Computed values

MGGAC run on scandium lead oxide Sc3PbO (space group Pm-3m) finished: average DOS within approximately ±0.2 eV of the Fermi level = 0.994 states/eV per atom
r²SCAN+rVV10 run on Pd2Fe3Ni2 (space group R3m) finished: average DOS within approximately ±0.2 eV of the Fermi level = 0.877 states/eV per atom, degree of spin polarisation around E_F = -67.81 %, largest atomic spin magnetic moment = 3.126 Bohr magnetons
DFT-LDA run on Pt-Ag-Cu-Al compound PtAgCuAl (space group Pmmm) finished: average DOS within approximately ±0.2 eV of the Fermi level = 0.379 states/eV per atom, average Fermi velocity = 6.907 10⁵ m/s
HSE run on Ti-Pb compound Ti8Pb (space group I4/mmm) (remark: doubtful: the average over energy may be far from the value at the Fermi level itself, and can even change the other way) finished: average DOS within approximately ±0.2 eV of the Fermi level = 0.683 states/eV per atom
MVS run on titanium niobium vanadium nitride TiNbV2N4 (space group P4/mmm), -2% biaxial strain in the (110) plane finished: average DOS within approximately ±0.2 eV of the Fermi level = 0.673 states/eV per atom
HSEsol run on Sc-Ag-Ni-Ga compound ScAgNiGa (space group P-6m2) finished: average DOS within approximately ±0.2 eV of the Fermi level = 0.362 states/eV per atom
optB86b-vdW+SOC run on calcium scandium copper germanide CaScCu2Ge2 (space group P-3m1) finished: average DOS within approximately ±0.2 eV of the Fermi level = 0.425 states/eV per atom
LDA (VWN) run on hafnium tantalum carbide Hf4TaC5 (space group I4/m) finished: average DOS within approximately ±0.2 eV of the Fermi level = 0.191 states/eV per atom
HSE run on Pt-Zn compound Pt2Zn (space group Fd-3m) finished: average DOS within approximately ±0.2 eV of the Fermi level = 0.709 states/eV per atom
SOGGA run on lanthanum manganese iron arsenide La2MnFe3As4 (space group P-4m2) (remark: not the ground state) finished: average DOS within approximately ±0.2 eV of the Fermi level = 0.990 states/eV per atom, degree of spin polarisation around E_F = 1.58 %, largest atomic spin magnetic moment = 3.421 Bohr magnetons
HSE run on W-Co-Cu compound W2Co3Cu (space group R-3m), on the lattice of Nb2Co3Cu finished: average DOS within approximately ±0.2 eV of the Fermi level = 0.398 states/eV per atom, degree of spin polarisation around E_F = -34.92 %, largest atomic spin magnetic moment = 2.229 Bohr magnetons
GGA-PBEsol run on ordered Y2AgIn0.5Ga0.5 (space group R-3m) finished: average DOS within approximately ±0.2 eV of the Fermi level = 0.877 states/eV per atom
r²SCAN+SOC run on Ba-Zn-Cd compound BaZnCd6 (space group P4/mmm) finished: average DOS within approximately ±0.2 eV of the Fermi level = 0.438 states/eV per atom
DFT-LDA run on hcp Ni (space group P63/mmc) finished: average DOS within approximately ±0.2 eV of the Fermi level = 1.935 states/eV per atom, degree of spin polarisation around E_F = -82.19 %, largest atomic spin magnetic moment = 0.615 Bohr magnetons [expt.: Ni (Fm-3m): ordered moment 0.6 μB (for Ni, reduced to saturation at 0 K)]
GGA-PBEsol run on U-Fe-Sn compound UFeSn (space group P-62m) (remark: doubtful) finished: average DOS within approximately ±0.2 eV of the Fermi level = 1.489 states/eV per atom, degree of spin polarisation around E_F = 77.97 %, largest atomic spin magnetic moment = 1.546 Bohr magnetons
GGA-PBEsol run on Y6C2N (space group C2/m), +3% biaxial strain in the (010) plane finished: average DOS within approximately ±0.2 eV of the Fermi level = 0.921 states/eV per atom, strain energy = 16.50 meV/atom, ⟨σ_∥⟩ (tension positive) = 3.928 GPa
r²SCAN run on AlIn2N2P (space group P3m1) finished: average DOS within approximately ±0.2 eV of the Fermi level = 0.091 states/eV per atom
HSE run on Ba-Pd-Ga compound BaPdGa6 (space group P4/mmm) (remark: doubtful) finished: average DOS within approximately ±0.2 eV of the Fermi level = 0.271 states/eV per atom
N12 run on ordered Cd0.5Zn0.5Se (space group P4/mmm) finished: average DOS within approximately ±0.2 eV of the Fermi level = 0.323 states/eV per atom, average Fermi velocity = 3.698 10⁵ m/s, G_Hill = 29.08 GPa, Young's modulus (Voigt–Reuss–Hill average) = 76.24 GPa, stiffness matrix element C11 = 105.7 GPa, stiffness matrix element C12 = 49.56 GPa
r²SCAN run on SiTe3 (space group P4/mmm) (remark: doubtful) finished: average DOS within approximately ±0.2 eV of the Fermi level = 0.449 states/eV per atom, average Fermi velocity = 9.829 10⁵ m/s
r²SCAN run on MnFeCo2Ni4 (space group Pmm2), -4.5% biaxial strain in the (001) plane finished: average DOS within approximately ±0.2 eV of the Fermi level = 0.563 states/eV per atom, degree of spin polarisation around E_F = -46.25 %, largest atomic spin magnetic moment = 3.541 Bohr magnetons, strain energy = 33.13 meV/atom, ⟨σ_∥⟩ (tension positive) = -13.47 GPa
PBEsol+SOC run on W-Cu compound WCu7 (space group Fm-3m) finished: average DOS within approximately ±0.2 eV of the Fermi level = 0.942 states/eV per atom
DFT-LDA run on calcium iridium arsenide Ca2Ir3As4 (space group P4mm), -0.75% uniaxial strain along [001] (remark: doubtful) finished: average DOS within approximately ±0.2 eV of the Fermi level = 0.405 states/eV per atom
EV93 run on Hg2SnS2Te (space group I4/mmm), at 1.5 GPa finished: average DOS within approximately ±0.2 eV of the Fermi level = 0.261 states/eV per atom